With revPBE+D3, we obtain for NdVO₄ (neodymium vanadate) in #141 a highest Γ-point phonon frequency including LO-TO splitting of 927 cm-1.

With r2SCANh, we obtain for Ga₂Sn₂S₅ (gallium tin sulfide) in #33 (r²SCAN-relaxed geometry) a calculated energy gap of 2.44 eV. When Ga2Sn2S5 (orthorhombic) is measured, the band gap is 2.02 eV.

With OFR2, we obtain for BiAgP₂S₆ in #2 a formation energy from the elements of -0.30 eV per atom.

With HSE, we obtain for α-germanium monosulfide a formation energy from the elements of -0.23 eV per atom. Measurements on it find a formation enthalpy of -69 kJ/mol, or -0.358 eV/atom (298 K).

Calculations on the Tm-Au compound TmAu₃ in #59 with rVV10 yield a volume per atom of 20.2 Å^3/atom. Measurements on it find a volume of 18.83 Å³/atom (diffraction).

With r²SCAN, we obtain for B2 ScCu in Pm-3m a volume per atom of 17.0 Å^3/atom. Measurements on ScCu (Pm-3m) find a volume of 17.26 Å³/atom (diffraction).

With LAK, we obtain for tetragonal Pb₂CsBr₅ a volume per atom of 36.1 Å^3/atom.

Calculations on pyrochlore yttrium dititanate in #227 with r2SCAN+D3 yield an elastic stiffness c33 of 368 GPa, an elastic stiffness c44 of 108 GPa and an elastic stiffness c66 of 108 GPa. When Y2Ti2O7 (Fd-3m) is measured, the C44 is 97.2 GPa (at room temperature, by resonant ultrasound spectroscopy, on a single crystal).

With BEEF-vdW, we obtain for ZrSi2 in Cmcm an isotropic shear modulus of 97.9 GPa, an E (polycrystalline average) of 234 GPa, an isotropic Poisson ratio ν of 0.194, an elastic stiffness c11 of 238 GPa, an elastic stiffness c12 of 78.1 GPa and an elastic stiffness c13 of 88.3 GPa. As measured, it has a Young's modulus of 234.8 GPa (ceramic, 293 K, hot pressed, grain size 20-30 um) and a Poisson's ratio of 0.22.

Calculations on NaCl-type cesium hydride with RPBE yield a formation energy from the elements of -0.11 eV per atom. In the lab, it shows a formation enthalpy of -50 kJ/mol (cubic).

With MS2, we obtain for defect chalcopyrite mercury indium selenide a formation energy from the elements of -0.43 eV per atom.

Calculations on ThOSe (thorium oxyselenide) in #129 (r²SCAN-relaxed geometry) with r2SCAN0 yield a calculated energy gap of 2.59 eV. As measured, it has a band gap of 1.65 eV (single crystal, single-crystal optical absorption).